Calculated properties

With r2SCAN+rVV10, we obtain for a 2D form of monoclinic CaPb2Br6 [C2/m, No. 12] (2 layers) an average nearest-neighbor distance ⟨dNN⟩ of 2.930 angstrom, a thickness t measured between outermost atomic centres of 9.835 angstrom and an average interlayer distance d of 5.906 angstrom.
Calculations on neutral Mo_Ta (next to 1 Mo, 3 Ta and 4 W) in trigonal Ta3W4Mo2 [P-3m1, No. 164] (36-atom cell) with HSE06 yield a DOS within ~0.4 eV of EF of 0.378 states/eV per atom.
Calculations on trigonal BaCa2MgSnSiO8 [P3, No. 143] with optPBE-vdW yield an electron effective mass of 0.54 m0.
With GAM, we obtain for a (10-10) slab of trigonal Fr2ThI6 [P-3m1, No. 164] (14.5 Å film) a surface energy γ of 0.08 J/m².
With HSE06, we obtain for a (100) slab of orthorhombic Rh2InP [Pmmn, No. 59] (7.1 Å film) a DOS within ~0.2 eV of EF of 0.271 states/eV per atom.
With TM, we obtain for rhombohedral BaSrBiSbO6 [R3, No. 146] a calculated largest gap near EF of 2.233 eV and a calculated energy of the lowest unoccupied state relative to the highest occupied state of 2.233 eV.
When GeSe (Pnma) is measured, a = 4.44, b = 3.86, c = 10.81 Å (orthorhombic layered, on the paper's own axes). Calculations on orthorhombic GeSe with rVV10 yield a lattice parameter along the a axis of 11.27 angstrom, a cell length b of 3.937 angstrom and a lattice parameter c of 4.526 angstrom.
With r²SCAN, we obtain for rhombohedral Zr2TiVC4 [R3m, No. 160] a cell volume per atom of 11.3 Å^3/atom.
Calculations on a (10-11) slab of trigonal SrMg2P2O8 [P-3, No. 147] (7.8 Å film) with HSE06 yield an IP of 7.50 eV.
In experiments on undoped Pb2Ti4O9F2 (C2/m), the band gap is 3.0 eV (powder, UV-visible diffuse reflectance). With GGA-PBEsol, we obtain for neutral v_O (site 4 of 5) in monoclinic Pb2Ti4O9F2 [C2/m, No. 12] (34-atom cell) a calculated largest gap near EF of 1.916 eV and a calculated energy of the lowest unoccupied state relative to the highest occupied state of 0.098 eV.
With HSE06, we obtain for a (11-20) slab of rhombohedral YInSe2 [R3m, No. 160] (8.1 Å film) a calculated Eg (direct) of 2.137 eV.
Calculations on a (100) slab of orthorhombic Fr4RbBr5 [Immm, No. 71] (7.7 Å film) with HSE06 yield an average nearest-neighbor distance ⟨dNN⟩ of 3.590 angstrom, a film thickness measured between the outermost atomic centers of 5.158 angstrom and a shortest interatomic contact of 3.407 angstrom.
Calculations on Ge_Si in tetragonal NbNiSi [P4/nmm, No. 129] (1 in 8) with PET-OMAD-S (machine-learned potential) yield a substitution energy E_sub of 0.67 eV.
Calculations on Re_Mn in tetragonal MnZnGa2 [P4/mmm, No. 123] (1 in 8) with PBEsol+DMFT yield a highest long-lived on-site d-electron moment in the paramagnetic (PM) phase of 2.723 Bohr magnetons and a max. d-shell μ_inst of 3.042 Bohr magnetons.
With EAM (force field), we obtain for monoclinic Ti10PdPt [C2/m, No. 12] a θD^el of 289.5 K.
Calculations on Fe_Rh in hexagonal WRh3 [P63/mmc, No. 194] (1 in 18) with r²SCAN yield a DOS within ~0.4 eV of EF of 0.645 states/eV per atom, a spin polarization near the Fermi level of 1.08 %, a net spin magnetization integrated over the cell of 2.14 Bohr magnetons and a maximum atom-resolved spin moment of 2.542 Bohr magnetons.